| Crystal | Symmetry | System | Functional | Remark | Result | measured |
|---|---|---|---|---|---|---|
| Ni3Zn | Pm-3m | Cu substituting for Zn, 12.5% Cu | PBEsol | - | density of states within about 0.4 eV of the Fermi level 1.264 states/eV per atom; spin polarisation near the Fermi level -31.48 %; net spin moment of the cell 9.172 μB; largest spin moment on one atom 0.401 μB | - |
| ordered AlSb0.25P0.25As0.5 | Pm, no. 6 | - | PBE | doubtful | mean electronic relative permittivity 9.962; long-wavelength refractive index (mean over directions) 3.156 | - |
| zirconium niobium oxide ZrNbO4 | P-4m2, no. 115 | Ta_{Zr}, 1 in 4 | LDA | doubtful: it includes the strain energy of another functional's geometry | substitution energy 2.9 eV | - |
| orthorhombic ruthenium diboride | - | - | r2SCAN | - | density of states within about 0.4 eV of the Fermi level 0.230 states/eV per atom | - |
| fcc iridium | Fm-3m, no. 225 | C_{i}^{×}, 27-atom cell, from the pure elements | PBEsol | - | formation energy 2.7 eV | - |
| LaI3 (lanthanum triiodide) | R-3, no. 148 | - | HSE06@PBE | - | theoretical band gap 4.5 eV | LaI3 (Cmcm): band gap 3.3 eV |
| Tl3Cl2I | P-6m2 | (11-20) surface, 4.6 Å film | PBE | - | electron affinity 2.6 eV | - |
| FeSi-type ruthenium monosilicide | P2_13, no. 198 | Si_{Ru}^{×}, 32-atom cell, Si-rich | PW91 | doubtful: it includes the strain energy of another functional's geometry | formation energy 1.0 eV | - |
| MgBe4SSe4 | Imm2, no. 44 | - | HSE06@PBE | - | theoretical widest gap near the Fermi level 3.378 eV; theoretical gap between filled and empty levels 3.378 eV | - |
| cesium silver yttrium bromide Cs2AgYBr6 | Fm-3m, no. 225 | V_{Br}^{×}, 30-atom cell | PBEsol | - | net spin moment of the cell 1 μB; largest spin moment on one atom 0.225 μB | - |
| ordered W0.5Mo0.5Si2(1 0 0) | C2/m, no. 12 | 4.1 Å film | RPBE | - | density of states within about 0.2 eV of the Fermi level 0.763 states/eV per atom | - |
| Be3Mg | P-6m2 | - | PBEsol | - | volume 12 Å³ per atom | - |